Simulation summary

Within DFT (PBE), monoclinic Pb₂ZrHfSe₆ (lead zirconium hafnium selenide) (Cm) is found to have a ΔEf of -0.86 eV per atom.
Within rev-vdW-DF2, monoclinic WMo₃O₁₂ (tungsten molybdenum oxide) (Pm) (+1.5% biaxial strain in the (001) plane) (remark: doubtful) is found to have a directional harmonic mean hole mass ⟨1/mh*⟩⁻¹ of 1.821 m0.
trigonal Ga₄TeSe₃ (P3m1) (+1% uniaxial strain along [0001], other dimensions held) was studied in GW (G0W0 from PBE), where its theoretical E_gap equals 1.23 eV.
Within Stillinger-Weber (force field), monoclinic HgZn₃S₂Se₂ (Cm) is found to have a V/N of 22.6 Å3/atom.
Within DFT (r2SCAN), monoclinic LuScSi₂O₇ (C2) is found to have a ΔEf of -3.47 eV per atom.
thortveitite (scandium disilicate) (+2% biaxial strain in the (001) plane, other dimensions held) was studied in DFT (PBEsol), where its me* equals 2.00 m0.
tetragonal yttrium niobate (YNbO₄) (I-4m2) (+1% uniaxial strain along [110]) was studied in DFT (PBEsol) (remark: doubtful), where its me* equals 0.46 m0.
Within MACE-MPA-0 (machine-learned potential), hexagonal aluminum nitride (AlN) (P6₃/mmc) (started as P63/mmc) is found to have a V/N of 8.9 Å3/atom. When AlN (P63mc) is measured, the volume is 10.43 Å³/atom (diffraction).
Within DFT (LDA), a two-dimensional crystal of tin monotelluride (SnTe) is found to have a valence band maximum below the vacuum level of 4.09 eV.
Within PBE+D3(BJ), trigonal ZrTiS₄ (zirconium titanium sulfide) (P-3m1) (+3% biaxial strain in the (0001) plane, other dimensions held) (remark: without LO-TO splitting) is found to have a top zone-centre optical mode of 343 cm⁻¹.
Within PET-OMat-S (machine-learned potential), tetragonal Ba₄HfZrTi₂O₁₂ (I4/mmm) is found to have a V/N of 14.1 Å3/atom.
Within LDA (VWN), TiVCN (P3m1) (on the lattice of TiNbCN) is found to have an electronic density of states near the Fermi level (within about 0.2 eV) of 1.105 states/eV per atom, an average Fermi velocity of 1.796 10⁵ m/s and a maximum atom-resolved spin moment of 0.000 Bohr magnetons.
Within PET-OMat-S (machine-learned potential), cubic K₂AgSbCl₆ (at 2 GPa) is found to have a V/N of 28.7 Å3/atom.
Within PET-OMAD-S (machine-learned potential), orthorhombic Ga₅P₂As₃ (Imm2) (+1% uniaxial strain along [010]) is found to have a V/N of 21.7 Å3/atom.
rhombohedral InAlO₃ (indium aluminum oxide) (R3c) (+3% biaxial strain in the (0001) plane) was studied in LAK, where its theoretical E_gap equals 2.77 eV.
Within DFT (PBE), a two-dimensional crystal of ZrSnS₄ (zirconium tin sulfide) (-1% biaxial strain in its plane) is found to have an average nearest-neighbor distance of 2.566 Å, a thickness d from the bottommost to the topmost atom of 2.966 Å, a shortest S nearest-neighbour distance of 2.561 Å and a distance from S to its farthest first-shell neighbor of 2.644 Å.